First-principles data

When SiGe [P6$_{3}$/mmc] (-1.2% [11$\bar{2}$0] uniaxial strain) is calculated with GGA-PBEsol, the lattice parameter c is 12.86 angstrom, the mass density is 3.935 g/cm^3, the mean nearest-neighbour distance is 2.368 angstrom, the minimum distance from Ge to its nearest neighbors is 2.393 angstrom, the maximum first-shell bond length around germanium is 2.473 angstrom and the mean strain normal to the load axis is 0.245 %.
We ran r2SCAN+D3(BJ) on trigonal selenium [P3$_{2}$21] and found that its lattice parameter c is 5.021 angstrom, its mass density is 4.856 g/cm^3, its mean nearest-neighbour distance is 2.384 angstrom and its shortest Se–X distance (X any atom) is 2.384 angstrom. Measurements on Se (P3221) find a = 4.35, c = 4.95 Å (286 K) and a density of 4.81 g/cm³ (gray (metallic), hexagonal, 293 K).
We ran GGA-PBE on ordered In0.5Ga0.5AlO3 [R3, rhombohedral] (uniaxial strain ε = -3% along [11-20]) and found that its lattice parameter c is 13.58 angstrom, its mass density is 5.615 g/cm^3, its mean nearest-neighbour distance is 1.909 angstrom, its minimum distance from Ga to its nearest neighbors is 1.940 angstrom, its maximum first-shell bond length around gallium is 2.121 angstrom and its mean strain normal to the load axis is 0.944 %.
We ran GGA-PBEsol on β-silicon nitride [P6$_{3}$/m] (+2% (11$\bar{2}$0) biaxial strain) and found that its lattice parameter c is 2.969 angstrom, its mass density is 3.099 g/cm^3, its mean nearest-neighbour distance is 1.746 angstrom, its minimum distance from Si to its nearest neighbors is 1.740 angstrom, its maximum first-shell bond length around silicon is 1.768 angstrom and its ε$_{⊥}$ (normal to the (11$\bar{2}$0) plane) is -1.481 %. In experiments on unstrained Si3N4 (P63/m), the density is 3.2 g/cm³ (ceramic, hot-pressed, >95% Si3N4). In experiments on unstrained Si3N4 (hexagonal, P63/m), a = 7.608, c = 2.911 Å (298 K, hexagonal form with the shorter c axis).
We ran GGA-PBE on Ba2RuSnO6 [P4/mmm, tetragonal] (uniaxial strain ε = -1% along [100]) and found that its lattice parameter c is 4.100 angstrom, its mass density is 7.064 g/cm^3, its mean nearest-neighbour distance is 2.207 angstrom, its minimum distance from O to its nearest neighbors is 2.028 angstrom, its maximum first-shell bond length around oxygen is 2.087 angstrom and its mean strain normal to the load axis is 0.233 %.
When Au$_{2}$SbAsO$_{8}$ [C2] is calculated with GGA-PBE (remark: doubtful), the lattice parameter c is 7.614 angstrom.
When hexagonal close-packed ruthenium (+1.5% (10$\bar{1}$0) biaxial strain) is calculated with GGA-PBE, the lattice parameter c is 4.359 angstrom, the mass density is 11.95 g/cm^3, the mean nearest-neighbour distance is 2.685 angstrom, the minimum distance from Ru to its nearest neighbors is 2.685 angstrom, the maximum first-shell bond length around ruthenium is 2.760 angstrom and the ε$_{⊥}$ (normal to the (10$\bar{1}$0) plane) is -0.915 %. Experiment gives unstrained Ru (P63/mmc) a = 2.706, c = 4.28 Å (powder, 293 K, X-ray diffraction). Experiment gives unstrained Ru (hcp, P63/mmc) a density of 12.4 g/cm³ (293 K).
When CoNiSnSi [P4mm] is calculated with LDA (remark: doubtful), the lattice parameter c is 5.150 angstrom.
We ran GGA-PBEsol on Ti$_{5}$Co$_{11}$ [P4mm] (+0.8% (100) biaxial strain) and found that its lattice parameter c is 14.12 angstrom, its mass density is 7.960 g/cm^3, its mean nearest-neighbour distance is 2.448 angstrom, its minimum distance from Ti to its nearest neighbors is 2.382 angstrom, its maximum first-shell bond length around titanium is 2.833 angstrom and its ε$_{⊥}$ (normal to the (100) plane) is -0.983 %.
We ran rev-vdW-DF2 on h-boron nitride (-2% [11$\bar{2}$0] uniaxial strain) and found that its lattice parameter c is 6.577 angstrom, its mass density is 2.330 g/cm^3, its mean nearest-neighbour distance is 1.434 angstrom, its minimum distance from N to its nearest neighbors is 1.434 angstrom, its maximum first-shell bond length around nitrogen is 1.449 angstrom and its mean strain normal to the load axis is 0.168 %. In experiments on unstrained BN (h-BN, P63/mmc), a = 2.504, c = 6.66 Å (298 K, X-ray structural analysis). In experiments on unstrained BN (layered, graphite-like, P63/mmc), the density is 2.25 g/cm³.
When GeCSe$_{4}$ [C2/m] is calculated with GGA-PBEsol (remark: doubtful), the lattice parameter c is 8.681 angstrom.
We ran GGA-PBEsol on rutile manganese dioxide (-0.5% (100) biaxial strain) and found that its lattice parameter c is 2.832 angstrom, its mass density is 5.278 g/cm^3, its mean nearest-neighbour distance is 1.872 angstrom, its minimum distance from Mn to its nearest neighbors is 1.872 angstrom, its maximum first-shell bond length around manganese is 1.885 angstrom and its ε$_{⊥}$ (normal to the (100) plane) is 0.794 %. Experimentally, unstrained MnO2 (pyrolusite (β, rutile type), P42/mnm) has a = 4.39, c = 2.87 Å. Experimentally, unstrained MnO2 (rutile, P42/mnm) has a density of 5.026 g/cm³.
When CsAu$_{3}$Se$_{2}$ [P$\bar{3}$m1] (-2.25% (10$\bar{1}$0) biaxial strain) is calculated with GGA-PBEsol, the lattice parameter c is 5.295 angstrom, the mass density is 8.403 g/cm^3, the mean nearest-neighbour distance is 2.647 angstrom, the minimum distance from Au to its nearest neighbors is 2.442 angstrom, the maximum first-shell bond length around gold is 2.447 angstrom and the ε$_{⊥}$ (normal to the (10$\bar{1}$0) plane) is 2.670 %. As measured, unstrained CsAu3Se2 (P-3m1) has c = 5.205 Å (single crystal, single-crystal diffraction).
We ran GGA-PBEsol on Ba2CaWS6 [I4/m] (+1% biaxial strain in the (100) plane) and found that its lattice parameter c is 10.36 angstrom, its mass density is 4.672 g/cm^3, its mean nearest-neighbour distance is 2.559 angstrom, its minimum distance from Ba to its nearest neighbors is 3.147 angstrom, its maximum first-shell bond length around barium is 3.483 angstrom and its ε$_{⊥}$ (normal to the (100) plane) is -1.046 %.
We ran GGA-PBE on Pb$_{4}$SeTe$_{3}$ [R$\bar{3}$m] (+3% [11$\bar{2}$0] uniaxial strain) and found that its lattice parameter c is 44.33 angstrom, its mass density is 7.814 g/cm^3, its mean nearest-neighbour distance is 3.211 angstrom, its minimum distance from Pb to its nearest neighbors is 3.122 angstrom, its maximum first-shell bond length around lead is 3.292 angstrom and its mean strain normal to the load axis is -0.902 %.
When manganese telluride [P6$_{3}$/mmc] is calculated with GGA-PBEsol (remark: doubtful), the lattice parameter c is 6.189 angstrom and the maximum first-shell bond length around manganese is 3.095 angstrom. Measurements on it find a = 4.13, c = 6.672 Å (α, NiAs type, 175 K).
We ran GGA-PBE on Sc$_{5}$N$_{4}$P [R$\bar{3}$m] (+3% (11$\bar{2}$0) biaxial strain) and found that its lattice parameter c is 43.05 angstrom, its mass density is 3.922 g/cm^3, its mean nearest-neighbour distance is 2.276 angstrom, its minimum distance from P to its nearest neighbors is 2.712 angstrom, its maximum first-shell bond length around phosphorus is 2.725 angstrom and its ε$_{⊥}$ (normal to the (11$\bar{2}$0) plane) is -1.917 %.
When SnO2 [P6222] (at 4 GPa) is calculated with r²SCAN (remark: doubtful), the lattice parameter c is 6.824 angstrom.
We ran GGA-PBE on CuPt-ordered Ga$_{2}$PAs (+2% [11$\bar{2}$0] uniaxial strain) and found that its lattice parameter c is 19.43 angstrom, its mass density is 4.527 g/cm^3, its mean nearest-neighbour distance is 2.412 angstrom, its minimum distance from As to its nearest neighbors is 2.456 angstrom, its maximum first-shell bond length around arsenic is 2.485 angstrom and its mean strain normal to the load axis is -0.428 %.
We ran GGA-PBEsol on TaNbCo4 [R-3m] (-2% uniaxial strain along [1-100]) and found that its lattice parameter c is 23.10 angstrom, its mass density is 11.68 g/cm^3, its mean nearest-neighbour distance is 2.445 angstrom, its minimum distance from Ta to its nearest neighbors is 2.690 angstrom, its maximum first-shell bond length around tantalum is 2.889 angstrom and its mean strain normal to the load axis is 0.571 %.
We ran r²SCAN on In$_{6}$WO$_{12}$ [R$\bar{3}$] (-0.5% [1$\bar{1}$00] uniaxial strain) and found that its lattice parameter c is 8.984 angstrom, its mass density is 7.518 g/cm^3, its mean nearest-neighbour distance is 2.023 angstrom, its minimum distance from O to its nearest neighbors is 1.930 angstrom, its maximum first-shell bond length around oxygen is 2.260 angstrom and its mean strain normal to the load axis is 0.170 %. Experiment gives unstrained In6WO12 (rhombohedral, R-3) a = 9.48, c = 8.941 Å (powder, X-ray diffraction).
We ran GGA-PBEsol on NaMoO$_{2}$ [R$\bar{3}$m] (+0.75% (11$\bar{2}$0) biaxial strain) and found that its lattice parameter c is 17.84 angstrom, its mass density is 6.089 g/cm^3, its mean nearest-neighbour distance is 2.163 angstrom, its minimum distance from O to its nearest neighbors is 2.120 angstrom, its maximum first-shell bond length around oxygen is 2.309 angstrom and its ε$_{⊥}$ (normal to the (11$\bar{2}$0) plane) is -0.421 %. Experiment gives unstrained NaMoO2 (α-NaFeO2 type, R-3m) a = 2.92, c = 17.12 Å.
When AgYF2I2 [R3m] is calculated with PBE+D3(BJ) (remark: doubtful), the lattice parameter c is 31.16 angstrom.
We ran GGA-PBE on BaCa2PbO [P4/mmm] (+0.5% biaxial strain in the (100) plane) and found that its lattice parameter c is 5.437 angstrom, its mass density is 5.321 g/cm^3, its mean nearest-neighbour distance is 2.761 angstrom, its minimum distance from Ca to its nearest neighbors is 2.503 angstrom, its maximum first-shell bond length around calcium is 2.526 angstrom and its ε$_{⊥}$ (normal to the (100) plane) is -0.426 %.